Crystal & Symmetry & System & experimental value & Method & Remark & Result \\
\hline
InGaAs2 & Cmmm & - & - & LDA & - & formation energy -0.2 eV per atom \\
CGe6Si(0 1 0) & Cm & t_film = 5.6 Å & - & HSE06 & doubtful: it includes the strain energy of another functional's geometry & surface energy 0.9 J/m² \\
Ag3AsSe4(1 0 0) & Pmn2_1 & t_film = 4.0 Å & - & HLE17 & - & electron affinity 5.6 eV \\
NiAgAl3 & R3m & - & - & HSE12s & - & calculated band gap 0.0 eV \\
HgZn2SeTe2 & P3m1 & neutral Cu interstitial, 36-atom cell & - & HSE06 & - & calculated widest gap near the Fermi level 0.386 eV; calculated gap between filled and empty levels 0.000 eV \\
BiClO2Sr(0 1 0) & P2_1/m & t_film = 6.3 Å & - & r²SCAN & - & surface energy 0.6 J/m² \\
Nb2GaC MAX phase & P63/mmc & Zn substituting for Ga, 1 in 8 & - & r²SCAN & - & lattice constant a 3.138 Å; lattice constant c 13.57 Å; mean distance from the doped site to its 12 nearest neighbours 2.987 Å; change in volume per atom 0.059 % \\
BaBi3 & Pm-3m & (111) surface, 5.8 Å film & - & r²SCAN & - & surface energy 0.3 J/m² \\
Ba2NH & P-3m1 & - & Ba2NH (R-3m): volume 23.97 Å³/atom (293 K, diffraction) & GGA-PBEsol & - & volume 22 Å³ per atom \\
B2GeMnO6 & R-3 & Si-for-B substitution, site fraction 1/8 & - & r²SCAN & - & calculated widest gap near the Fermi level 1.038 eV; calculated gap between filled and empty levels 0.819 eV \\
As2Co2Nd & I4/mmm & - & - & TASK & - & calculated band gap 0.0 eV \\
CuGe3As4 & Pmn21 & (010) surface, 13.3 Å film & - & GGA-PBEsol & - & work function 4.8 eV \\